First-principles data

[bond-order (force field)] trigonal ZnCdTe₂ (P3m1, #156), -1.5% biaxial strain in the (0001) plane: min. optical phonon freq. at Γ (imag. as negative) = 61.57 cm-1
[MACE-MPA-0 (machine-learned potential)] vulcanite CuTe (Pmmn, #59) (remark: doubtful: it includes the strain energy of another functional's geometry): formation energy = -0.08 eV/atom [experiment: formation enthalpy = -23.6 kJ/mol, or -0.1223 eV/atom (powder, 298 K, emf)]
[PBEsol] rutile MoO₂: cell volume per atom = 11.3 Å3/atom [experiment: volume = 11.02 Å³/atom (diffraction)]
[PET-OMAD-S (machine-learned potential)] tetragonal Pb₃GeSe₄ (P4/mmm, #123): cell volume per atom = 26.9 Å3/atom
[GLLB-SC] MgCdSe2 (I-42d): theoretical smallest direct gap = 3.127 eV
[PET-OMAD-S (machine-learned potential)] InGaAl2P4 (P-42m), -1.2% uniaxial strain along [001]: cell volume per atom = 21.4 Å3/atom
[Tersoff (force field)] 6H-SiC (P63mc): B0 = 224 GPa [experiment: bulk modulus = 216.5 GPa (6H, ultrasonic)]
[LDA] rhombohedral FeMnBi₂O₆ (R3, #146): net spin moment = 0.70 Bohr magnetons per atom
[r2SCAN+rVV10] monoclinic Sc₃Li₂NaN₃Cl₃ (Cm, #8), -1.2% biaxial strain in the (010) plane: total energy per atom referenced to zero strain = 2.003 meV per atom, direction-averaged in-plane stress σip (positive for tension) = -1.855 GPa
[WC] monoclinic HfSnSiO₆ (P2, #3) (remark: doubtful: it includes the strain energy of another functional's geometry): formation energy = -2.41 eV/atom
[PBE+D3(BJ)] monoclinic ZnMgO₂ (Cm, #8), +1.5% biaxial strain in the (001) plane: theoretical Eg = 1.80 eV [experiment: Mg0.5Zn0.5O (alloy): band gap = 4.5 eV (film)]
[optB86b-vdW] tetragonal CrTiN₂ (P4/mmm, #123), +2.4% biaxial strain in the (110) plane, other dimensions held: net spin moment = 0.62 Bohr magnetons per atom
[revPBE] tetragonal YNaGe₂O₆ (P4/mmm, #123), at 16 GPa: conduction-band effective mass = 0.26 m0
[PBE] cubic KI (Fm3̄m, #225): ε(0) = 5.9 [experiment: static permittivity = 4.9]
[MACE-MPA-0 (machine-learned potential)] rhombohedral AlNi (R3̄m, #166): formation energy = -0.17 eV/atom [experiment: AlNi (Pm-3m): formation enthalpy = -120 kJ/mol (thermochemical measurement)]
[r2SCAN+D3(BJ)] hexagonal WSeTe (P6̄m2, #187), +1.5% biaxial strain in the (0001) plane: cell volume per atom = 23.4 Å3/atom